Simulation summary

Calculations on LiO (P$\bar{6}$2m, No. 189) (+2% uniaxial strain along [1-100]) with DFT (LDA) yield a V/N of 7.9 Å³/atom. Measurements on unstrained LiO (P63/mmc) find a volume of 8.47 Å³/atom (diffraction).
With rVV10, we obtain for CaTlSeCl (R3m, No. 160) an E$_{form}$ of -1.63 eV atom⁻¹.
With MACE-MPA-0 (machine-learned potential), we obtain for V$_{3}$W$_{5}$ (P4/mmm, No. 123) a lowest zone-centre optic mode frequency (negative when imaginary) of 59.46 cm^-1.
With DFT-HSE06, we obtain for Sc$_{2}$SnSeS$_{3}$ (Cm, No. 8) a direction-averaged hole mass m$_{h}$ (harmonic mean) of 0.452 m_e and a mixing energy relative to Sc$_{2}$SnSe$_{4}$ and Sc$_{2}$SnS$_{4}$ in the C2/m structure of -5.169 meV per atom.